Simulation summary

PBE+U predicts that rhombohedral Mn<sub>6</sub>MoO<sub>12</sub> [No. 148] has a maximum local spin moment of 3.990 Bohr magnetons.
In experiments on Ni (fcc, Fm-3m), the ordered moment is 0.6 μB (for Ni, 0 K, neutron diffraction). DFT (PBEsol) predicts that gamma-Ni (spins alternating (001) planes) has a maximum local spin moment of 0.001 Bohr magnetons and a total energy minus that of the run with ferromagnetic starting moments of 61.84 meV per Ni atom.
r2SCAN meta-GGA gives monoclinic Ca<sub>2</sub>CrF<sub>6</sub>O [No. 9] a maximum local spin moment of 2.230 Bohr magnetons.
DFT-LDA gives tetragonal EuO<sub>6</sub>PbTi<sub>2</sub> [No. 121] a maximum local spin moment of 6.451 Bohr magnetons.
MS2 gives Hf3Co3Ge2Si [P-62m] (remark: doubtful) a maximum local spin moment of 1.043 Bohr magnetons.
DFT-LDA gives TiNbCo4 [F-43m] (remark: doubtful) a maximum local spin moment of 0.000 Bohr magnetons.
DFT (PBE) predicts that rhombohedral OV [No. 166] has a maximum local spin moment of 1.887 Bohr magnetons.
DFT (PBE) predicts that Sc2CoGa8 [P4/mmm] has a maximum local spin moment of 0.000 Bohr magnetons.
HSE06 hybrid DFT gives cubic perovskite BaRuO3 [Pm-3m] (at 4 GPa) a maximum local spin moment of 1.094 Bohr magnetons.
DFT (PBEsol) predicts that orthorhombic CoO<sub>4</sub>SiZn [No. 74] (+1% biaxial strain in the (100) plane) has a maximum local spin moment of 2.493 Bohr magnetons, a ΔE vs. the undeformed cell of 2.130 meV/atom and an average in-plane stress (σ<sub>xx</sub> + σ<sub>yy</sub>)/2 (tensile > 0) of 3.583 GPa.
DFT (PBE) gives hexagonal CuIn<sub>10</sub>Mn<sub>3</sub> [No. 194] a maximum local spin moment of 3.410 Bohr magnetons.
DFT (PBE) gives rhombohedral ordered Cr<sub>2</sub>S<sub>1.5</sub>Se<sub>1.5</sub> [No. 146] (+1.6% uniaxial strain along [0001]) a maximum local spin moment of 3.174 Bohr magnetons.
r2SCAN meta-GGA predicts that KNa2CrO3 [P42/mnm] has a maximum local spin moment of 2.810 Bohr magnetons.
Experimentally, Co3O4 (Fd-3m) has an ordered moment of 3.02 μB (normal spinel, for Co). HSE06 hybrid DFT gives spinel Co<sub>3</sub>O<sub>4</sub> a maximum local spin moment of 2.634 Bohr magnetons.
As measured, unstrained F2Fe (rutile, P42/mnm) has an ordered moment of 3.93 μB (single crystal, for Fe, high-energy nonresonant magnetic x-ray diffraction). PBEsol+U predicts that tetragonal F<sub>2</sub>Fe [No. 136] (on the lattice of CoF2) has a maximum local spin moment of 3.808 Bohr magnetons.
r2SCAN meta-GGA predicts that Cs3RbCr2O5 [Cm] has a maximum local spin moment of 2.760 Bohr magnetons.
DFT (PBEsol) predicts that orthorhombic CsFeS<sub>2</sub> [No. 71] has a maximum local spin moment of 2.722 Bohr magnetons.
PBE+U predicts that a sheet of CuBrCl has a maximum local spin moment of 0.555 Bohr magnetons.
In experiments on unstrained FeNaO2 (β, Pna21), the ordered moment is 4.2 μB (for Fe, 290 K). SCAN gives monoclinic FeNaO<sub>2</sub> [No. 12] (+1% biaxial strain in the (100) plane, other dimensions held) a maximum local spin moment of 4.090 Bohr magnetons.
PBE+U gives rhombohedral Mn<sub>3</sub>Ni<sub>3</sub>O<sub>8</sub> [No. 166] a maximum local spin moment of 4.300 Bohr magnetons.
PBE+U predicts that KCr4F13 [I-4] has a maximum local spin moment of 2.910 Bohr magnetons.
r2SCAN meta-GGA predicts that CsRbMnHgF6 [I-4m2] has a maximum local spin moment of 2.648 Bohr magnetons.
DFT (PBEsol) gives trigonal As<sub>2</sub>CaMn<sub>2</sub> [No. 164] (+2% biaxial strain in the (0001) plane) a maximum local spin moment of 3.590 Bohr magnetons.
PBE+U gives rhombohedral Cr<sub>3</sub>O<sub>6</sub>V [No. 146] a maximum local spin moment of 2.940 Bohr magnetons.